Formula, Space group, System, Theory, Remark, Volume [Å³ per atom], experimental value
2H-AgAlO2, -, at 8 gigapascals, r2SCAN+D3(BJ), -, 10, AgAlO2 (P63/mmc) at ambient pressure: volume 11.09 Å³/atom (diffraction)
MgCo3O4, Amm2, -, r2SCAN meta-GGA, not the ground state, 12, -
LuTeF, R-3m, -, SevenNet-l3i5 (machine-learned potential), -, 24, -
lithium fluoride LiF, -, -, DFT-LDA, -, 8, volume 8.17 Å³/atom (diffraction)